Sc5PtIn4 (space group P4/mmm), (110) surface, 9.2 Å film | SG4 | calculated band gap 0.0 eV
TiVMo₂N₄ (space group P6̄m2), (112̄0) surface plane, 4.2 Å thick film | r2SCAN | surface energy 2.8 J/m2
Sr₄Sb₂N, (100) slab, ~10 Å thick, indexed on the ordered crystal's axes, outermost Sb replaced by As | AM05 | density of states within about 0.2 eV of the Fermi level 1.049 states/eV per atom
La₂SbO₂ (space group I4/mmm) | r2SCAN | lattice constant a 4.053 Å | lattice constant c 14.06 Å | density 6.206 g/cm³ | mean distance to the nearest neighbour 2.629 Å | shortest distance between two atoms 2.369 Å [observed: a = 4.067, c = 13.705 Å (anti-ThCr2Si2 type tetragonal, powder)]
MgY₃Cu₈ (space group Cm), neutral Y vacancy (next to 12 Cu, 1 Mg and 3 Y), 36-atom supercell, elemental reference states | r2SCAN+D3(BJ)-ATM (remark: doubtful: it includes the strain energy of another functional's geometry) | formation energy 1.0 eV
2H-TaSe2 (space group P63/mmc), Hf substituting for Ta, 1 in 8 | rVV10 | substitution energy -0.8 eV
half-Heusler HfIrAs | optB88-vdW | calculated band gap 0.0 eV
powellite (CaMoO₄), Lu incorporated on the Ca sublattice, 1/8 substitution | WC (remark: doubtful: the moment doesn't fit the electron count, so bands are partly filled on this k-mesh) | net spin moment of the cell 0.886 μB | largest spin moment on one atom 0.256 μB
Be2Si2AsP3 (space group C2) | r2SCAN | bulk modulus 96 GPa
MgPt₃Ga₃ (space group R3̄) | PET-OMAD-S (machine-learned potential) | formation energy -0.6 eV/atom
CdPbSn2Be2Se6 (space group Pm) | HSE06 | calculated band gap 0.4 eV
TaWMo₃N₅ (space group P3m1), Nb incorporated on the W sublattice, 1/4 substitution | r2SCAN (remark: doubtful: the cell isn't fully relaxed) | density of states within about 0.4 eV of the Fermi level 0.472 states/eV per atom
MgPb₂S₂Se (space group P3̄m1) | SevenNet-l3i5 (machine-learned potential) | bulk modulus 57 GPa
Ti₂W₇ (space group P3̄m1), vanadium incorporated on the W sublattice (next to 4 Ti and 10 W), 1/28 substitution | r2SCAN | substitution energy 0.2 eV
TaAs (space group P6₃/mmc), (101̄0) surface plane, 14.4 Å thick film | HSE06 | density of states within about 0.2 eV of the Fermi level 0.485 states/eV per atom
YCu₄Zn₂ (space group I4/mmm), (1 0 1) surface plane, 3.9 Å thick film | r2SCAN | surface energy 1.6 J/m2
Y2TaPt4Ge3 (space group C222) | HSE12s | density of states within about 0.4 eV of the Fermi level 0.440 states/eV per atom
Ti₅Ge₃ (space group P6₃/mcm), Cu incorporated on the Ge sublattice, 1/12 substitution | r2SCAN-L (remark: doubtful: it includes the strain energy of another functional's geometry) | substitution energy 1.8 eV
Cu₂ZnSnS₄ (space group I4̄2m), Rh incorporated on the Zn sublattice, 1/4 substitution | PBEsol (remark: doubtful) | net spin moment of the cell 0.099 μB | largest spin moment on one atom 0.035 μB
ordered Ge₀.₃₇₅Si₀.₆₂₅ (space group P4̄m2), neutral Si vacancy (next to 4 Si), supercell size: 32 atoms, chemical potential limit: Ge-rich | HSE06 (remark: doubtful: it includes the strain energy of another functional's geometry) | formation energy 4.1 eV
Be₄SeO₇ (space group R3) | PBEsol (remark: doubtful: the cell and its end members may not have kept one structure) | energy of mixing from BeO2 and BeSe2 in the Pa-3 structure 115.5 meV/atom
InAl₄As₃Sb₂ (space group Cm), (0 1 0) surface plane, 4.2 Å thick film | MS-B86bl (remark: doubtful: it includes the strain energy of another functional's geometry) | surface energy 0.5 J/m2
Sc₄Nb₆Ge₅As (space group Cm), near configuration | r2SCAN | shortest distance between the two As atoms 3.305 Å
α-SnO (space group P4/nmm), Ti incorporated on the Sn sublattice, 1/16 substitution | HSE06 (remark: doubtful: the k-mesh, or the interpolation on it, may be too coarse) | net spin moment of the cell 0.500 μB
Sc4NiPt3Pd4Zn2Cd2 (space group Fmm2) | r2SCAN | density of states within about 0.4 eV of the Fermi level 0.449 states/eV per atom | energy of mixing from Sc2Pt2Pd2ZnCd and Sc2Ni2Pd2ZnCd in the P-4m2 structure 3.702 meV/atom
PtPd₃Bi₈ (space group R3̄), (0001) surface plane, 11.7 Å thick film | HSE06 | work function 3.9 eV
Au₂In (space group I4/mcm), (1 0 1) surface plane, 6.8 Å thick film | r2SCAN+D3(BJ)-ATM | density of states within about 0.2 eV of the Fermi level 0.243 states/eV per atom
SrIrCoSi2 (space group I-4m2) | r2SCAN | lattice constant a 4.031 Å | lattice constant c 10.63 Å | density 7.597 g/cm³ | mean distance to the nearest neighbour 2.511 Å | shortest distance between two atoms 2.337 Å
Mg2Ga (space group P-62m), Pb substituting for Mg (13-fold site), 1 in 18 | r2SCAN | lattice constant a 7.784 Å | lattice constant c 3.444 Å | mean distance from the doped site to its 13 nearest neighbours 3.206 Å | change in volume per atom 2.308 %
KNaGe2As2, (11-20) film, about 8 Å thick, with In for the outermost Na | HSE06 | ionization potential 3.5 eV
LaPd4Sn6 (space group I-42m) | HISS | calculated band gap 0.0 eV
KSO4 (space group P-1) | AM05 | calculated widest gap near the Fermi level 3.886 eV | calculated gap between filled and empty levels 3.886 eV